Q: What does r²SCAN give for Au2 Ga1 In1 O4 (C2/m) (ε_[001] = -2%, uniaxial) (remark: doubtful: the gap is so narrow that the bands may be crossed or inverted)?
A: The calculated bandgap is 0.14 eV.

Task: estimate the r²SCAN result for VSnS4 (P2/m) (on the lattice of VSnSe4).
Answer: calculated bandgap 0.00 eV

Task: estimate the PBEsol result for hcp hafnium (P6₃/mmc) (P = 4.5 GPa).
Answer: calculated bandgap 0.00 eV
In experiments on Hf (P63/mmc) at ambient pressure, the band gap is 0 eV (a metal, no gap).

Q: What does LDA give for stishovite (SiO2) (P42/mnm) (+1.2% uniaxial strain along [110])?
A: The calculated bandgap is 5.56 eV.
In the lab, unstrained SiO2 (P42/mnm) shows an optical gap of 8.75 eV (single crystal, 290 K, optical absorption threshold).

Task: estimate the PBEsol result for In1 N2 Y1 (R3̄m).
Answer: calculated bandgap 1.66 eV

Q: What does r2SCAN+D4 give for Ga3 In1 S2 Se2 (P3m1) (+3% axial strain along [11̄00] at fixed cross-section)?
A: The calculated bandgap is 1.24 eV.

Q: What does GW (G0W0 from PBEsol) give for C2 Si1 Ti1 (P3m1)?
A: The calculated bandgap is 1.67 eV.

Q: What does PBE give for barium iron niobate (Amm2) (antiferromagnetic order between adjacent (100) planes)?
A: The calculated bandgap is 0.00 eV.

Q: What does r2SCAN+rVV10 give for I1 S4 Sb2 Sc1 (P4/mmm)?
A: The calculated bandgap is 0.00 eV.

Task: estimate the r²SCAN result for In5 Zn1 (R32).
Answer: calculated bandgap 0.00 eV

Task: estimate the HSE06@PBE result for Ge1 Hf1 N4 Sn2 (Cm).
Answer: calculated bandgap 1.92 eV

Task: estimate the PBEsol result for perovskite cesium cadmium fluoride (+2% (001) biaxial strain).
Answer: calculated bandgap 3.07 eV

Task: estimate the PBEsol result for platinum silicide (P6₃/mmc).
Answer: calculated bandgap 0.00 eV
Experiment gives PtSi (phase not stated) a band gap of 0 eV (metallic, no gap).

Task: estimate the HSE06 result for As4 Cd3 Li4 Zn1 (P4̄3m).
Answer: calculated bandgap 0.77 eV

Task: estimate the r²SCAN result for Na4Cl3Br (I4/mmm) (-0.75% biaxial strain in the (100) plane).
Answer: calculated bandgap 5.54 eV

Task: estimate the PBE0@PBE result for zinc-blende cadmium sulfide.
Answer: calculated bandgap 2.76 eV
In experiments on it, the band gap is 2.4 eV (zincblende, 300 K, direct).

Task: estimate the PBEsol result for IrCoAl2 (P4/mmm) (+1.2% uniaxial strain along [001]).
Answer: calculated bandgap 0.00 eV

Task: estimate the r²SCAN result for InNiPdSn (P3m1) (on the lattice of AgNiPdSn).
Answer: calculated bandgap 0.00 eV

Q: What does optB88-vdW give for A15 Zr₃Au (Pm3̄n) (+2% biaxial strain in (110), no Poisson relaxation)?
A: The calculated bandgap is 0.00 eV.
Measurements on unstrained Zr3Au (Pm-3n) find a band gap of 0 eV (a metal, no gap).

Q: What does MS2 give for Al2 Ga1 P3 (Cmc2₁) (ordered Cmc21 structure with 33% unlike-atom pairs)?
A: The calculated bandgap is 2.17 eV.

Q: What does PBEsol give for Cl6 Cs4 Pb1 (R3̄c) (-1.6% (112̄0) biaxial strain)?
A: The calculated bandgap is 4.18 eV.
As measured, unstrained Cl6 Cs4 Pb1 (R-3c) has an optical gap of 4.37 eV (optical absorption).

Task: estimate the PBEsol result for Ag1 Cl6 Cs2 Ga1 (Fm3̄m).
Answer: calculated bandgap 0.68 eV

Q: What does GW (G0W0 from PBEsol) give for Sn2S3Se (Pm)?
A: The calculated bandgap is 1.54 eV.

Task: estimate the GW (G0W0 from PBE) result for cubic calcium zirconate.
Answer: calculated bandgap 4.98 eV

Q: What does HSE06@PBE give for Li5 O5 Sb1 (C2/m) (+3% axial strain along [001] at fixed cross-section)?
A: The calculated bandgap is 4.67 eV.

Task: estimate the PBE result for Co1 Ru1 (Pm3̄m).
Answer: calculated bandgap 0.00 eV

Q: What does LDA give for S8 Sn3 V1 (P2/m) (ε_[100] = -1.5%, uniaxial)?
A: The calculated bandgap is 0.00 eV.

Q: What does PBE+D3(BJ) give for BiSb3SeTe5 (R3m) (+2% biaxial strain in the (0001) plane)?
A: The calculated bandgap is 0.00 eV.

Task: estimate the GW (G0W0 from PBE) result for strontium titanate (R3m).
Answer: calculated bandgap 3.47 eV
In experiments on SrTiO3 (perovskite, Pm-3m), the band gap is 3.25 eV (ellipsometry).

Task: estimate the vdW-DF-C09 result for Mo3 Se4 Te4 V1 (Cm).
Answer: calculated bandgap 0.00 eV

Task: estimate the GW (G0W0 from PBE) result for N3 Na1 Si2 (Cmc2₁).
Answer: calculated bandgap 6.06 eV

Task: estimate the HSE06 result for hafnium oxide (P3̄m1).
Answer: calculated bandgap 6.15 eV
When HfO2 (phase not stated) is measured, the band gap is 5.9 eV.